Formula	Symmetry	System	Method	Remark	Result	measured
SrPb2Te3	P-3m1	-	vdW-DF2	-	direction-averaged hole mass m<sub>h</sub> (harmonic mean) 0.265 m0; Voigt–Reuss–Hill shear modulus 20.77 GPa; VRH-averaged elastic modulus E 52.20 GPa; elastic constant C<sub>11</sub> 61.40 GPa; elastic constant C<sub>12</sub> 17.73 GPa	-
Co1 Ge2 Ni1	P2<sub>1</sub>/m, No. 11	-	HSE06 hybrid DFT	-	V/N 12.6 Å3/atom	-
O6 Pd1 Ta2	P-42<sub>1</sub>m, No. 113	-	SevenNet-0 (machine-learned potential)	-	frequency of the lowest Γ-point optical mode (negative values denote imaginary frequencies) 25.59 cm-1	-
NaLiBeGeSe4	I-4	-	HSE06 hybrid DFT	-	theoretical minimum direct energy gap 3.457 eV; direction-averaged hole mass m<sub>h</sub> (harmonic mean) 0.614 m0	-
Hf2 Nb1 O8 Y1	I-4m2, No. 119	-	AM05	doubtful: the result may have an error that comes from the set-up or the analysis	m<sub>e</sub>* 0.92 m0	-
Hf1 S3 Sn1 Te1	P3m1, No. 156	-	rev-vdW-DF2	-	V/N 25.1 Å3/atom	-
Al1 Nb2 Pt4 Ti1	R-3m, No. 166	-	DFT (PBEsol)	-	near-Fermi-level density of states (DOS, window half-width ≈ 0.2 eV) 0.767 states/eV per atom	-
Al5 Co1 Ni3 Pt1	I4/mmm, No. 139	-	OFR2	doubtful: it includes the strain energy of another functional's geometry	E<sub>form</sub> -0.69 eV atom⁻¹	-
CsYCdCl6	P312	-	DFT (PBEsol)	-	bulk modulus B 15 GPa	-
Co1 Cr1 Mn14	P4/mmm, No. 123	-	r2SCAN meta-GGA	-	V/N 10.5 Å3/atom	-
Ge2 Ni2 Y1	P4/nmm, No. 129	-	r2SCAN+rVV10	-	V/N 15.6 Å3/atom	-
Mg2Y2Rh4SnSi3	P1	-	r2SCAN meta-GGA	-	V/N 17.6 Å3/atom	-
stibivanite (Sb<sub>2</sub>VO<sub>5</sub>)	C2/c, No. 15	ferromagnetic (001) planes stacked antiferromagnetically	LDA+U	-	magnetic moment 0.00 μB per atom	-
Cu2 Hg1 S2 Se1 Si1 Te1	P1, No. 1	under biaxial strain of -4.5% in the (001) plane, other dimensions fixed	r2SCAN meta-GGA	-	E<sub>strained</sub> − E<sub>unstrained</sub> 47.02 meV per atom; half-trace of the in-plane stress tensor (compression negative) -8.214 GPa	-
Pb2ZnSnS4	Pmm2	-	HSE06 hybrid DFT	doubtful: it includes the strain energy of another functional's geometry	E<sub>form</sub> -0.45 eV atom⁻¹	-
YCo2Al2	I4/mmm	-	DFT (PBEsol)	-	E<sub>form</sub> -0.43 eV atom⁻¹	-
Hf2MnNi3	R-3m	spins up-up-down-down	r2SCAN meta-GGA	-	near-Fermi-level density of states (DOS, window half-width ≈ 0.4 eV) 0.792 states/eV per atom; largest local magnetic moment (spin contribution) 3.185 μ_B	-
In2 Ni3 Sn3	R-3m, No. 166	-	HSE06 hybrid DFT	without LO-TO splitting	highest-frequency Γ mode without LO–TO splitting 268 cm-1	-
Co2 Mo3 Ni1 Si3	P3m1, No. 156	-	PET-OMat-S (machine-learned potential)	-	elastic constant C<sub>44</sub> 57.85 GPa; ν<sub>VRH</sub> 0.396; longitudinal sound speed in the polycrystalline material 5.750 km s⁻¹; S-wave velocity of the polycrystalline material 2.390 km s⁻¹; elastic Debye temperature θ<sub>D</sub> 330.9 K	-
O5 Pd1 Ra1 Sr2	Immm, No. 71	-0.8% [010] uniaxial strain	r2SCAN meta-GGA	-	unit-cell edge length a 3.993 Å; cell length b 5.984 Å; lattice parameter c 11.75 Å; density ρ 6.953 g/cm³; mean nearest-neighbour distance 2.237 Å; shortest Ra–X distance (X in the first shell) 2.974 Å	-
Cu2GeS3	Imm2	+1.5% biaxial strain in the (100) plane	HSE06 hybrid DFT	doubtful	theoretical minimum direct energy gap 0.752 eV	unstrained Cu2GeS3 (Cc): band gap = 1.65 eV (powder, 295 K, quantum-efficiency edge)
In1 N8 Sc1 Y6	P2/m, No. 10	+0.8% [100] uniaxial strain	r2SCAN meta-GGA	-	direction-averaged hole mass m<sub>h</sub> (harmonic mean) 0.489 m0; E<sub>strained</sub> − E<sub>unstrained</sub> 0.723 meV per atom; tension-positive uniaxial stress 2.249 GPa	-
C1 O2	P4<sub>2</sub>/mnm, No. 136	at a pressure of 8 GPa	DFT-LDA	-	V/N 9.4 Å3/atom	C1 O2 (Pa-3) at ambient pressure: volume = 14.82 Å³/atom (150 K, diffraction)
Mo1 Nb1 S8 W2	P3m1, No. 156	-2.4% [1-100] uniaxial strain	N12	-	near-Fermi-level density of states (DOS, window half-width ≈ 0.4 eV) 0.203 states/eV per atom	-